First-principles data

According to r²SCAN+U, cubic Ba$_{2}$MgCrO$_{6}$ [Fm$\bar{3}$m] has a net spin moment of 0.00 μ_B/atom. According to r²SCAN+rVV10, tetragonal BaBe$_{2}$N$_{2}$(001) surface [I4/mcm] has a surface formation energy of 1.01 J/m^2. According to r2SCAN, monoclinic KBiO$_{2}$ [C2/c] has a mean atomic volume of 19.1 Å³/atom. When it is measured, the volume is 18.92 Å³/atom (diffraction). At the PBEsol level, monoclinic Zr$_{36}$SiO$_{36}$ [Cm] shows a net spin moment of 0.00 μ_B/atom. At the r2SCAN level, hexagonal SrZn$_{12}$ [P6/mmm] shows a mean atomic volume of 15.8 Å³/atom. According to BEEF-vdW, tetragonal Y$_{10}$Pt$_{5}$Bi [P4/nbm] has a mean atomic volume of 25.7 Å³/atom. According to r2SCAN, tetragonal Ba$_{4}$Mo$_{3}$O$_{10}$ [I4/mmm] has a mean atomic volume of 14.3 Å³/atom. According to r²SCAN+rVV10, rhombohedral Cs$_{3}$BC$_{7}$ [R$\bar{3}$m] has a net spin moment of 0.00 μ_B/atom. At the r²SCAN+rVV10 level, TlAsS3 [Immm] shows a computed bandgap energy of 1.23 eV. At the r²SCAN+rVV10 level, trigonal LaO [P$\bar{3}$m1] shows a mean atomic volume of 18.5 Å³/atom. At the HSE06 level, monoclinic CmTi$_{2}$O$_{6}$ [C2/m] shows a computed minimum direct band gap of 1.67 eV. According to RPBE, tetragonal NaRhSn(001) surface [P4/nmm] has a ΔE_CO* (RPBE) of -0.15 eV. At the HSE06 level, tetragonal FeSbO$_{4}$ [I4$_{1}$md] shows a ΔH$_{f}$ of -1.55 eV per atom. According to r2SCAN, orthorhombic AlZr$_{3}$Ge$_{2}$Te$_{3}$ [Pmmn] has a mean atomic volume of 21.9 Å³/atom. At the PBEsol, at the ground state's structure level, monoclinic NaGdI$_{4}$ [P2/m] shows a predicted Ce³⁺ 5d level position below the host CBM of 0.77 eV. According to r²SCAN+rVV10, tetragonal LaPa$_{3}$C$_{4}$ [P4/mmm] has a density of 10.67 g/cm³, a cohesive energy of 7.32 eV per atom and a Fermi-level density of states of 0.741 per eV per atom. According to r2SCAN, SrCaZn2O4 [P21/m] has a mean atomic volume of 12.9 Å³/atom. At the r2SCAN level, hexagonal LaPt$_{3}$Be$_{2}$ [P6/mmm] shows a density of 13.14 g/cm³, a cohesive energy of 5.78 eV per atom and a Fermi-level density of states of 0.301 per eV per atom. According to r2SCAN, K3Au2In5 [Ibam] has a net spin moment of 0.00 μ_B/atom. At the r2SCAN level, hexagonal LaPt$_{3}$Al$_{2}$ [P6/mmm] shows a net spin moment of 0.00 μ_B/atom. At the r²SCAN+rVV10 level, MoGaGe2 [I4/mmm] shows a compression modulus of 127 GPa. According to r2SCAN, tetragonal VW$_{5}$Sn [I4/mmm] (remark: the magnetic order is undecided) has a largest atomic magnetic moment of 1.09 Bohr magnetons, a spontaneous magnetization of 0.00 T, an unsigned degree of spin polarisation at E$_{F}$ of 0.00 % and an energy of the lowest non-ferromagnetic order relative to the ferromagnetic state of -4 meV per magnetic atom. According to r2SCAN, triclinic Hf$_{7}$O$_{8}$N$_{4}$ [P$\bar{1}$] has a density of 10.46 g/cm³, an energy relative to competing phases of 58 meV atom⁻¹ and a cohesive energy of 7.61 eV per atom. According to r2SCAN, ThNi3 [P63/mmc] has a compression modulus of 130 GPa.